Task: estimate the r²SCAN+rVV10 result for In2GeSe (I-42d).
Answer: elongation of the Wulff shape 1.11, particle flatness (Wulff model) 1, fraction of the Wulff shape covered by the predominant {hkl} family 42 %, surface energy weighted by Wulff facet area fractions 0.641 J m-2, formation energy ΔE_f for a 5 nm crystallite -0.165 eV per atom and equilibrium morphology sphericity 0.95

Task: estimate the r2SCAN result for a neutral V_O center in Pr2PtO4 (praseodymium platinum oxide) (Cmce) (remark: 4f moments left out).
Answer: vacancy-induced change in total magnetic moment 0.00 μB

Q: What does r2SCAN give for Sc2Rh5Si (scandium rhodium silicide) (Cmmm)?
A: The shear modulus G is 92 GPa and the E is 239 GPa.

Task: estimate the the study of adsorption in HSE06+D4 (starting from r²SCAN's structures) result for the (110) face of NiPdSi2 (nickel palladium silicide) (Pmc21).
Answer: H* adsorption energy ΔE_ads (hybrid DFT, HSE06+D4) -0.74 eV, ΔE_ads(CO) at the HSE06-D4 level -1.02 eV and hydrogen adsorption energy minus CO adsorption energy from HSE06 with the D4 dispersion correction 0.28 eV

Q: What does r2SCAN give for Y4AlSe2 (R-3m)?
A: The shear modulus G is 30 GPa and the E is 79 GPa.

Q: What does r2SCAN give for the (10-14) surface of Y2AgS (R-3m)?
A: The surface energy σ is 0.81 J m-2.

Task: estimate the r²SCAN+D4 result for BiZrO4 (bismuth zirconium oxide) (P-1).
Answer: shear modulus G 61 GPa and E 160 GPa

Task: estimate the r²SCAN+U result for BaAu2O4 (barium gold oxide) (I41/a).
Answer: ρ 9.19 g cm⁻³ and formation energy with respect to competing phases -227 meV per atom

Task: estimate the r2SCAN result for BaNi3Si2 (P63/mmc).
Answer: compression modulus 98 GPa

Task: estimate the r2SCAN result for AgZnInSe3 (silver zinc indium selenide) (C2221).
Answer: ρ 5.56 g cm⁻³, formation energy with respect to competing phases 16 meV per atom and E_coh 3.01 eV per atom

Q: What does r²SCAN+rVV10 give for Zn2SeS (P-4m2)?
A: The atomic volume is 20.9 A^3/atom.

Task: estimate the r2SCAN result for the K-Mg-Au compound KMg2Au3 (Cmcm).
Answer: ρ 7.78 g cm⁻³, formation energy with respect to competing phases 68 meV per atom, E_coh 2.87 eV per atom and DOS at E_F 0.24 per eV per atom

Task: estimate the r2SCAN result for the Sm-Zn-In compound Sm5Zn4In (P4/mmm).
Answer: shear modulus G 31 GPa and E 80 GPa

Task: estimate the r2SCAN result for Zr7SnV16O56 (R-3).
Answer: ρ 2.94 g cm⁻³, formation energy with respect to competing phases 0 meV per atom and E_coh 6.28 eV per atom

Q: What does r2SCAN give for Hf5Al3N (hafnium aluminum nitride) (P63/mcm)?
A: The magnetic moment per atom is 0.00 μ_B/atom.

Task: estimate the r2SCAN result for barium zinc diphosphate (P-1).
Answer: atomic volume 13.1 A^3/atom
Measurements on it find a volume of 13.01 Å³/atom (diffraction).

Q: What does HSE06 give for HoICl2 (C2/m) (remark: 4f levels left out)?
A: The calculated band-gap energy is 4.53 eV.

Task: estimate the r2SCAN result for Cd3Se2S (Cc).
Answer: optical dielectric constant calculated with r2SCAN 6.17

Task: estimate the r2SCAN result for A15 niobium metal (100).
Answer: surface energy σ 2.22 J m-2
As measured, Nb (Im-3m) has a mean surface energy of 2.1 J/m² (high temperature, printed temperature unit doubtful).

Q: What does r²SCAN+U give for SrLaFeO4 (strontium lanthanum iron oxide) (P4/nmm)?
A: The atomic volume is 13.7 A^3/atom.

Task: estimate the r2SCAN result for the (112) face of Zr-Ga compound ZrGa3 (I4/mmm).
Answer: surface energy σ 1.32 J m-2

Q: What does r2SCAN give for the (102) face of FeCoSi2 (iron cobalt silicide) (P21)?
A: The surface energy σ is 2.19 J m-2.

Q: What does r2SCAN give for Nb3AlC (niobium aluminum carbide) (Cmcm)?
A: The elongation of the Wulff shape is 1.01, the particle flatness (Wulff model) is 1.13, the fraction of the Wulff shape covered by the predominant {hkl} family is 34 %, the surface energy weighted by Wulff facet area fractions is 2.503 J m-2, the formation energy ΔE_f for a 5 nm crystallite is -0.221 eV per atom and the equilibrium morphology sphericity is 0.93.

Q: What does r2SCAN give for germanium dissolved at low concentration in dihafnium nitride (P42/mnm)?
A: The E_sol(Ge) is 1.18 eV, the heat of solution of germanium at its solubility limit is 3.09 eV and the Ge solute misfit volume ΔV is 20.8 Å^3.

Task: estimate the r2SCAN result for copper dissolved at low concentration in HfTiN2 (hafnium titanium nitride) (R-3m).
Answer: E_sol(Cu) 1.51 eV, heat of solution of copper at its solubility limit 1.51 eV, Cu solute misfit volume ΔV -2.8 Å^3 and ΔH_sol(saturation) − ΔH_sol(elemental reference) 0.00 eV

Q: What does HSE06 give for M'-yttrium orthotantalate?
A: The calculated minimum direct energy gap is 6.12 eV and the calculated band gap in the presence of spin-orbit coupling is 5.69 eV.
As measured, it has an optical gap of 5.1 eV (at an unstated temperature, from absorption and luminescence, on a powder). As measured, YTaO4 (C2/c) has a band gap of 5.0 eV (transmittance).

Task: estimate the r2SCAN result for TlSc11Al12N24 (Pm).
Answer: E_form -1.59 eV per atom

Q: What does r²SCAN+rVV10 give for Cs2SCl6 (Fm-3m)?
A: The energy of the self-trapped hole level above the valence band maximum is 1.12 eV and the STH binding energy is 0.47 eV.

Q: What does r²SCAN+rVV10 give for tetraphosphorus hexaoxide (431) (I-43m)?
A: The surface energy σ is 0.07 J m-2.

Q: What does r²SCAN+rVV10 give for zinc oxysulphate (210) (C2/c)?
A: The surface energy σ is 0.74 J m-2.

Q: What does r2SCAN give for the Y-Ni-Zn-Al compound YNi3ZnAl (P2/m)?
A: The magnetic moment per atom is 0.00 μ_B/atom.

Task: estimate the an estimate of Ce³⁺'s light (PBEsol ΔSCF and a learned potential's force constants, scaled to measurement) result for orthorhombic CaHfO3 (Pnma).
Answer: predicted energy of the 5d–4f luminescence of Ce³⁺ 2.98 eV